Calculated properties

formula & space group & case & method & atomic volume [Å³ per atom] & experiment \\
\hline
sodium iron arsenide & P4/nmm, tetragonal & biaxial ε$_{∥}$ = -1.2%, (001) plane & GGA-PBEsol & 16.9 & - \\
HgZnSSe & Pmm2, orthorhombic & biaxial ε$_{∥}$ = +3%, (001) plane & GGA-PBEsol & 24.2 & - \\
calcium disilicide & P4$_{1}$32, cubic & - & PET-OMat-S (machine-learned potential) & 21.6 & CaSi2 (P-3m1): volume = 22.25 Å³/atom (diffraction) \\
ordered Ga$_{0.25}$Al$_{0.75}$N & Cm, monoclinic & biaxial ε$_{∥}$ = -2.25%, (001) plane & GGA-PBEsol & 10.4 & - \\